Formula & Space group & Case & Functional & Remark & Result & lab value \\
\hline
ZnSnO3 & R3c & -3.6% biaxial strain in the (0001) plane & rigid-ion Morse (force field) & - & total energy per atom referenced to zero strain 31.92 meV per atom; half-trace of the in-plane stress tensor (compression negative) -13.48 GPa & - \\
In$_3$GaSe$_2$S$_2$ & P3m1, no. 156 & -1.5% biaxial strain in the (0001) plane & PBE+D3(BJ) & - & calculated band-gap energy 0.78 eV & - \\
FeCl$_2$ & R$\bar{3}$m, no. 166 & - & r²SCAN & - & net spin moment 1.33 μB per atom & saturation moment per atom 1.467 μB (single crystal, in a saturating field, 4.2 K, saturation magnetisation above the metamagnetic transition) \\
VSSe & P6$_3$mc, no. 186 & - & r²SCAN & - & electronic DOS in a window of about ±0.2 eV centered on the Fermi energy 0.176 states/eV per atom; degree of spin polarisation around E$_F$ -30.67 %; maximum local spin moment 0.940 μB & - \\
rock-salt BaSe & Fm$\bar{3}$m, no. 225 & at 1 GPa & PET-OMat-S (machine-learned potential) & without LO-TO splitting & maximum zone-center phonon frequency (no LO-TO splitting) 105 cm⁻¹ & BaSe (Fm-3m) at ambient pressure: highest zone-centre phonon 100 cm⁻¹ (infrared reflection TO mode) \\
NiSi$_2$ & Fm$\bar{3}$m, no. 225 & - & GGA-PBEsol & - & atomic volume 13.1 A^3/atom & volume 13.17 Å³/atom (diffraction) \\
Zn5S4Se & Imm2 & - & HSE06@PBE & - & calculated smallest valence-to-conduction band gap at the same k-point 2.907 eV & - \\
thortveitite-type In2Ge2O7 & C2/m & at 3 GPa & GGA-PBE & - & maximum first-shell bond length around germanium 1.785 Å; relative volume change -2.214 % & - \\
NiAg & R-3m & - & GGA-PBE & - & average Fermi velocity 3.226 10⁵ m/s; maximum local spin moment 0.273 μB & - \\
Hf3Al3C5 & P63/mmc & +2% biaxial strain in the (0001) plane & optB88-vdW & - & electronic DOS in a window of about ±0.4 eV centered on the Fermi energy 0.088 states/eV per atom & - \\
Na9Ga4 & Cmcm & -4.5% biaxial strain in the (001) plane & GGA-PBEsol & - & atomic volume 24.0 A^3/atom & - \\
Ti$_2$NbTa$_2$C$_5$ & R3m, no. 160 & - & LAK & - & electronic DOS in a window of about ±0.2 eV centered on the Fermi energy 0.282 states/eV per atom & - \\
Li$_2$FeO$_3$ & Cmc2$_1$, no. 36 & - & LDA+U & - & calculated smallest valence-to-conduction band gap at the same k-point 0.852 eV & - \\
SbTaSe$_4$ & - & 2D sheet & PBE+rVV10L & - & electronic DOS in a window of about ±0.2 eV centered on the Fermi energy 0.181 states/eV per atom & - \\
Sn$_5$Si$_{11}$ & Pm, no. 6 & - & MS2 & - & calculated band-gap energy 0.00 eV & - \\
La2HfN2O2 & P-6m2 & - & r²SCAN & - & orientationally averaged effective hole mass (harmonic average) 0.648 mₑ & - \\
Cs$_2$IBr & Fm$\bar{3}$m, no. 225 & +1.6% biaxial strain in the (001) plane, other dimensions held & GGA-PBEsol & - & total energy per atom referenced to zero strain 2.086 meV per atom; half-trace of the in-plane stress tensor (compression negative) 0.507 GPa & - \\
ZrMo3Fe3Si6 & Cmm2 & at 5 GPa & GGA-PBE & not the ground state & maximum first-shell bond length around iron 2.684 Å; relative volume change -2.661 % & - \\
FeMn$_2$As$_2$O$_9$ & I4cm, no. 108 & - & PBE+U & - & lattice constant a 9.393 Å; lattice parameter c 9.977 Å & - \\
Ho$_8$FeGa$_3$ & P6$_3$mc, no. 186 & - & GGA-PBE & - & E$_{form}$ -0.36 eV per atom & - \\
SiGe$_7$ & Amm2, no. 38 & - & GGA-PBE & - & softest optical mode frequency at q = 0 (negative if unstable) 58.81 cm⁻¹ & - \\
IrCoAl$_2$ & P4/mmm, no. 123 & +1.6% uniaxial strain along [100] & DFT-LDA & - & net spin moment 0.00 μB per atom & - \\
Fe$_2$Co$_3$Ni$_3$ & P$\bar{4}$m2, no. 115 & - & PET-OMat-S (machine-learned potential) & - & E$_{form}$ -0.04 eV per atom & - \\
rhombohedral Al2GaInS6 & R3 & - & MACE-MPA-0 (machine-learned potential) & - & G$_{VRH}$ 25.14 GPa; Young's modulus (Voigt–Reuss–Hill average) 68.49 GPa; single-crystal elastic constant C11 139.3 GPa; single-crystal elastic constant C12 74.64 GPa; single-crystal elastic constant C13 46.01 GPa; single-crystal elastic constant C33 136.3 GPa & - \\
SnSi$_2$Ge$_3$ & Cc, no. 9 & -0.75% biaxial strain in the (001) plane & GGA-PBE & - & atomic volume 23.9 A^3/atom & - \\
HSnPO3 & - & sheet & LAK & - & E$_{vac}$ − E$_{VBM}$ 6.20 eV & - \\
HfMoN$_2$ & P3m1, no. 156 & - & r²SCAN & doubtful: it includes the strain energy of another functional's geometry & E$_{form}$ -1.00 eV per atom & - \\
PtCu & P4/mmm, no. 123 & at 9 GPa & GGA-PBE & - & calculated band-gap energy 0.00 eV & - \\
Ga2PAs & Pm & Pm order with 44% unlike pairs & SevenNet-l3i5 (machine-learned potential) & - & E$_{form}$ -0.38 eV per atom & - \\
NbTaV2O8 & Pm & +1.5% biaxial strain in the (001) plane, other dimensions held & GGA-PBE & - & net spin moment 0.33 μB per atom & - \\
Ga5Al3As8 & P3m1 & P3m1 order with 12% unlike pairs & GGA-PBE & - & ρ$_{calc}$ 4.514 g cm⁻³; mean NN distance 2.483 Å; lattice constant a 4.050 Å; lattice parameter c 26.65 Å & - \\
InGaSSe & - & 2D sheet, -0.5% biaxial strain in its plane & MS2 & - & calculated smallest valence-to-conduction band gap at the same k-point 1.726 eV & - \\